We ran r2SCAN meta-GGA on monoclinic In3BAs3Sb (Pm) and found that its volume is 26.0 Å3/atom.
We ran BEEF-vdW on tetragonal NbNi6Ga (P4/mmm) and found that its volume is 12.1 Å3/atom.
We ran PET-OMAD-S (machine-learned potential) on hexagonal Sc2NbB6 (P6/mmm) and found that its volume is 9.4 Å3/atom.
When rhombohedral Sn4SSeTe2 (R-3m) is calculated with PET-OMat-S (machine-learned potential), the volume is 29.4 Å3/atom.
When tetragonal Co3Cu (P4/mmm) is calculated with EAM (force field), the volume is 11.3 Å3/atom.
When Ge2STe3 (Cm) is calculated with BEEF-vdW, the volume is 38.7 Å3/atom.
When tetragonal Ta3W2Ru (P4/mmm) is calculated with optB88-vdW, the volume is 16.6 Å3/atom.
When D022 TaNi3 (ε_biax = -1.2% in the (001) plane) is calculated with PET-OMat-S (machine-learned potential), the volume is 12.2 Å3/atom. As measured, unstrained TaNi3 (I4/mmm) has a volume of 12.26 Å³/atom (diffraction).